When MgIr2Ge (space group P4/mmm) is calculated with r²SCAN, the volume is 14 Å³/atom.

When Ba2FeWO6 (space group R-3m) is calculated with r2SCAN+U, the volume is 14 Å³/atom. In the lab, Ba2FeWO6 (I4/mmm) shows a volume of 13.38 Å³/atom (diffraction).

When KNpF4 (space group Cmmm) is calculated with r²SCAN, the volume is 17 Å³/atom.

When SrNiRhAl5 (space group Imm2) is calculated with r²SCAN, the volume is 18 Å³/atom.

We ran r2SCAN+rVV10 on TlAmTe2 (space group R-3m) and found that its volume is 35 Å³/atom.

We ran r2SCAN+rVV10 on Y2SiCl2 (space group R-3m) and found that its volume is 26 Å³/atom.

We ran r²SCAN on Nb7Ru (space group I4/mmm) and found that its volume is 17 Å³/atom.

When Lu3Ir2Ge3 (space group Cmcm) is calculated with r²SCAN, the volume is 19 Å³/atom. When it is measured, the volume is 19.00 Å³/atom (diffraction).

We ran r²SCAN on ZrGaSn (space group Cmcm) and found that its volume is 21 Å³/atom.

When Zr4C2BiAs (space group P-6m2) is calculated with r²SCAN, the volume is 18 Å³/atom.

We ran r²SCAN on Sc2Ni2Cu (space group C2/c) and found that its volume is 15 Å³/atom.

When Y2MgRh2 (space group Immm) is calculated with r²SCAN, the volume is 21 Å³/atom.

When Ti2RhSi2 (space group C2/m) is calculated with r²SCAN, the volume is 15 Å³/atom.

We ran r2SCAN+rVV10 on FrLaHgSe3 (space group Cmcm) and found that its volume is 34 Å³/atom.

We ran r²SCAN on BiAlRuO6 (space group P42nm) and found that its volume is 11 Å³/atom.

When CoGaAl (space group Pnma) is calculated with r²SCAN, the volume is 15 Å³/atom.

We ran r2SCAN+rVV10 on KCeTeBr2 (space group Cmcm) and found that its volume is 37 Å³/atom.

We ran r²SCAN on CaIr2Ge2 (space group I4/mmm) and found that its volume is 18 Å³/atom.

We ran r²SCAN on Cr2IrC (space group R3m) and found that its volume is 11 Å³/atom.

When Y2CrC2 (space group C2/m) is calculated with r²SCAN, the volume is 16 Å³/atom.

We ran r2SCAN+U on Ba3CaCuSi6O17 (space group Ama2) and found that its volume is 15 Å³/atom.

When Y2Sc3Si4 (space group Pnma) is calculated with r²SCAN, the volume is 20 Å³/atom.

When LaMgPd2Zn (space group I-4m2) is calculated with r²SCAN, the volume is 20 Å³/atom.

When Zr4AuAs (space group P4/mcc) is calculated with r²SCAN, the volume is 20 Å³/atom.

When Y2ScAs3 (space group I4/mmm) is calculated with r²SCAN, the volume is 23 Å³/atom.

When Ag3Ni2PtO6 (space group C2/m) is calculated with r2SCAN+U, the volume is 12 Å³/atom.

We ran r2SCAN+U on Li3CrF6 (space group C2/c) and found that its volume is 10 Å³/atom.

We ran r2SCAN+U+rVV10 on molybdenum oxide dibromide (space group Immm) and found that its volume is 23 Å³/atom.

We ran r2SCAN+rVV10 on NbIBr3Cl (space group P-1) and found that its volume is 32 Å³/atom.

We ran r²SCAN on HfZr2Sb2 (space group P4/mbm) and found that its volume is 22 Å³/atom.

When CaLa3Te4 (space group Cmmm) is calculated with r2SCAN+rVV10, the volume is 33 Å³/atom.

When RuRh4Ga5 (space group P4/mmm) is calculated with r²SCAN, the volume is 14 Å³/atom.